First-principles data

| compound | symmetry | case | method | remark | result | observed |
|---|---|---|---|---|---|---|
| NaLiS2 | P63/mmc | +0.75% biaxial strain in the (0001) plane | SevenNet-l3i5+D3(BJ) (machine-learned potential) | - | volume 19 Å³ per atom | - |
| wurtzite aluminum arsenide | P63mc | - | MACE-MPA-0+D3(BJ) (machine-learned potential) | - | volume 23 Å³ per atom | AlAs (F-43m): volume = 22.67 Å³/atom (diffraction) |
| GeO8Si2Sn | P1 | - | PET-OMAD-S (machine-learned potential) | - | volume 18 Å³ per atom | - |
| MoN2V | P-3m1 | -3% biaxial strain in the (0001) plane | CHGNet 0.3.0 (machine-learned potential) | without LO-TO splitting | highest zone-center phonon 592 cm⁻¹ | - |
| AuCl2Na | Amm2 | - | SevenNet-l3i5 (machine-learned potential) | - | volume 25 Å³ per atom | - |
| WMoO6 | I4/mmm | at 7.5 GPa | PBEsol | - | change in volume -2.997 % | - |
| Ag | Fm-3m | - | PBE | - | bulk modulus 89 GPa | bulk modulus = 103.6 GPa |
| BeHg2Zn | P21 | -0.5% uniaxial strain along [001] | PBEsol | - | longest distance from Be to its first shell of neighbours 2.561 Å; mean transverse strain 0.127 % | - |
| Br4CdCo | - | sheet, +1% biaxial strain in its plane | PBE | - | magnetic moment 0.5 μB per atom | - |
| ordered Ta0.5Nb0.5P | Pc | Pc order with 38% unlike pairs | PET-OMAD-S (machine-learned potential) | - | formation energy -1.1 eV per atom | - |
| ordered Hg0.5Zn0.5Al3 | P4/mmm | +2.4% biaxial strain in the (110) plane, other dimensions held | PBEsol | - | density of states within about 0.2 eV of the Fermi level 0.389 states/eV per atom; mean in-plane stress, positive in tension 3.609 GPa | - |
| AlBN2 | P3m1 | at 16 GPa | mBJ | - | hole mass (harmonic mean over directions) 0.931 m_e | - |